Computed values

- LiYPdSn (No. 216): HSE12s theoretical lowest direct band-gap energy E_dir 0.947 eV
- fluorite-type SrCl2 (Fm-3m), -1.2% biaxial strain in the (111) plane: evGW0@r2SCAN theoretical lowest direct band-gap energy E_dir 8.409 eV; vs measured: unstrained SrCl2 (Fm-3m): band gap 7.5 eV
- Cu2InScO4 (No. 10), at the lattice parameters of Cu2InAlO4: HSE06 theoretical lowest direct band-gap energy E_dir 3.248 eV
- AgNCO (No. 63), +2% (100) biaxial strain: HSE06+D3 (remark: doubtful: it relaxed to a cell whose proportions differ from the given one's by over 8%) theoretical lowest direct band-gap energy E_dir 3.587 eV, E(ε) − E(0) 1.124 meV per atom, ⟨σ∥⟩ (tension positive) 0.562 GPa
- ordered Cd0.6Zn0.4S (No. 119): HSE06 theoretical lowest direct band-gap energy E_dir 2.451 eV
- YOF (No. 14): vdW-DF-cx theoretical lowest direct band-gap energy E_dir 5.247 eV; vs measured: YOF (R-3m): band gap 7.2 eV (powder)
- InAl2As2Sb (No. 6), at the lattice parameters of GaAl2As2Sb: PBEsol+SOC theoretical lowest direct band-gap energy E_dir 0.282 eV
- BeZnSeTe (R3m), +3% uniaxial strain along [1-100]: HSE06 theoretical lowest direct band-gap energy E_dir 2.226 eV
- HgCd3STe3 (No. 156): HSE12 theoretical lowest direct band-gap energy E_dir 0.920 eV, mh* (harmonic average over directions) 0.215 m₀
- FrScSe2 (No. 166), at the lattice parameters of FrLuSe2: PBEsol theoretical lowest direct band-gap energy E_dir 1.659 eV
- Zn3SeTe2 (No. 115): HSE06 theoretical lowest direct band-gap energy E_dir 1.991 eV
- Li3AlGa2O6 (C2/m): HSE06 theoretical lowest direct band-gap energy E_dir 6.764 eV
- Rb3Br2Cl (No. 63), at the lattice parameters of Cs3Br2Cl: TASK theoretical lowest direct band-gap energy E_dir 7.432 eV
- Li2HfCl6 (R-3), -3% uniaxial strain along [11-20]: rVV10 theoretical lowest direct band-gap energy E_dir 4.059 eV
- TaNO (No. 12): HSE06 theoretical lowest direct band-gap energy E_dir 3.626 eV; vs measured: smallest direct gap 2.59 eV (powder, optical)
- SiGe (P21), -1% uniaxial strain along [100]: MGGAC theoretical lowest direct band-gap energy E_dir 1.739 eV
- Ge6Se2Te3S (No. 5): PBEsol (remark: doubtful: the gap is so narrow that the bands may be crossed or inverted) theoretical lowest direct band-gap energy E_dir 0.044 eV
- SrBi2SnO6 (R3), at 4 GPa: GW (G0W0@HSE06) theoretical lowest direct band-gap energy E_dir 4.431 eV
- Sr5MgO6 (No. 12): MVS theoretical lowest direct band-gap energy E_dir 4.095 eV
- Cd6Zn2SSe7 (No. 156), (0001) biaxial strain, ε∥ = +4.5%, ε⊥ = 0: HISS theoretical lowest direct band-gap energy E_dir 1.915 eV, E(ε) − E(0) 39.41 meV per atom, ⟨σ∥⟩ (tension positive) 4.792 GPa
- Cs2CdO2 (I4/mmm), on the lattice of Rb2CdO2: HSE06 theoretical lowest direct band-gap energy E_dir 3.152 eV
- GeSi5C6 (No. 157): HSE06 theoretical lowest direct band-gap energy E_dir 3.233 eV
- bromellite (BeO), P = 6 GPa: DD-r2SCANH theoretical lowest direct band-gap energy E_dir 11.82 eV; vs measured: BeO (P63mc) at ambient pressure: band gap 10.6 eV
- BePbZn2S4 (No. 121), at the lattice parameters of BeHgZn2S4: PBEsol theoretical lowest direct band-gap energy E_dir 1.554 eV